Computed values

Y₃BiO₄Se₂ (space group Amm2, no. 38), biaxial ε∥ = -1%, (010) plane by LDA → mean electron effective mass 0.93 electron masses
Mg₄ZnCdO₆ (space group Pm, no. 6) by r2SCAN → mean electron effective mass 0.32 electron masses
ScAlP₂ (space group P3m1, no. 156), constrained to the GaAlP₂ lattice by PBE → mean electron effective mass 0.72 electron masses
Ge₃Si₃N₈ (space group Pm, no. 6) by mBJ → mean electron effective mass 0.40 electron masses
GeSi₂N₄ (space group P2₁/m, no. 11), uniaxial strain ε = +2.4% along [001] by PBE → mean electron effective mass 0.42 electron masses
ScAlN2 (space group Cm), -1.5% biaxial strain in the (010) plane, other dimensions held by r2SCAN (remark: doubtful) → mean electron effective mass 1.27 electron masses
alpha-quartz SiO₂ (space group P3₂21, no. 154), +1% biaxial strain parallel to (0001), zero out-of-plane strain by PBE+D4 (remark: doubtful: the differences between the cells may be largely numerical noise or rounding) → mean electron effective mass 0.50 electron masses [observed: SiO2 (amorphous): electron mass = 0.5 m_e (film, tunnelling effective mass, thermally grown thin oxide, Fowler-Nordheim tunnelling)]
AsTaO4 (space group Cmmm) by GLLB-SC → mean electron effective mass 0.48 electron masses
MgZnSnSe₄ (space group I-4, no. 82), under +2.25% shear between [001] and [100] by PBEsol → mean electron effective mass 0.16 electron masses
cubic perovskite BaZrO₃, uniaxial [110] strain of -2.4%, laterally clamped by r2SCAN → mean electron effective mass 0.49 electron masses
alpha-Ga2O3 (space group R-3c), -1% uniaxial strain along [0001] by LDA → mean electron effective mass 0.24 electron masses [observed: Ga2O3 (alpha (corundum, rhombohedral), R-3c): electron mass = 0.297 m_e (film, in the basal plane, infrared ellipsometry)]
PbSiCl₆ (space group P312, no. 149), under +0.75% shear between [11-20] and [0001] by r2SCAN → mean electron effective mass 1.33 electron masses